Calculated properties

When perovskite InLaO3 is calculated with strained cells' levels (r²SCAN, without spin-orbit coupling), the CBM deformation potential E_def is 7.4 eV.

When In2Ge2O7 (C2/m) is measured, the band gap is 4.43 eV. We ran HSE06 on monoclinic In2Ge2O7 and found that its computed lowest direct bandgap is 3.94 eV.

When Mg4Te3S (Pmm2) is calculated with r²SCAN+rVV10 (remark: without LO-TO splitting), the highest Γ-point phonon frequency is 325 cm-1.

As measured, GaCuTe2 (chalcopyrite, I-42d) has a thermal conductivity of 0.064 W/(cm K), or 6.4 W/(m K). When CuAu-ordered GaCuTe2 (temperature: 300) is calculated with HSE06, the HSE06 lattice thermal conductivity κ_lat in the c direction at 300 K from the phonon Boltzmann equation is 9.59 W/m-K.

When CdSe (P63mc) is measured, the volume is 28.05 Å³/atom (diffraction). When zinc-blende CdSe is calculated with HSE06, the V/N is 29.0 Å3/atom.

We ran r2SCAN on Os2Ge3 (P-4c2) (remark: without LO-TO splitting) and found that its highest Γ-point phonon frequency is 332 cm-1.

We ran r²SCAN+rVV10 on a (410) slab of PbKPS4 (Pnma) and found that its surface formation energy is 0.30 J/m2.

We ran ensemble Monte Carlo (on r²SCAN's valleys corrected by HSE06, with an input set by hand) on zinc-blende AlP (F-43m) (bands: hse06, direction: fastest, kelvin: 300, field: 100, length: 50, mass: 0.395) (remark: with an input chosen by hand) and found that its MC-simulated electron mobility μ_n along the applied field is 400 cm² V⁻¹ s⁻¹.

When Tm2TeO6 (P42/mnm) is calculated with r2SCAN (remark: 4f moments left out), the magnetization M is 0.00 μ_B/atom.

We ran r2SCAN on Al7La2 (C2/m) and found that its lowest optical phonon frequency ω_opt(Γ) is 24 cm-1 and its maximum zone-center phonon frequency without the nonanalytic correction is 336 cm-1.

When the (001) surface of Al2GeO5 (I41/amd) is calculated with r2SCAN, the surface formation energy is 1.31 J/m2.

When AlCu2BS4 (I-4) is calculated with the Bethe-Salpeter equation for an X-ray absorption spectrum (on r²SCAN's bands), the σ_abs at the first S K-edge XAS peak (BSE) is 0.22 Mb.

When Co3Sn7 (Im-3m) is calculated with HSE06, the computed electronic band gap is 0.00 eV.

When Be2Ge2AsP3 (C2) is calculated with HSE06, the lattice thermal conductivity along the most conductive direction at 300 K from the Boltzmann transport equation with HSE06 is 59.07 W/m-K.

When Sb8Se3 (R-3m) is calculated with r²SCAN+D4, the average interband ε_2 from 800 to 2500 nm is 25.4.

When ZnCdGe2As4 (I-4) is calculated with vdW-DF-cx, the V/N is 23.8 Å3/atom.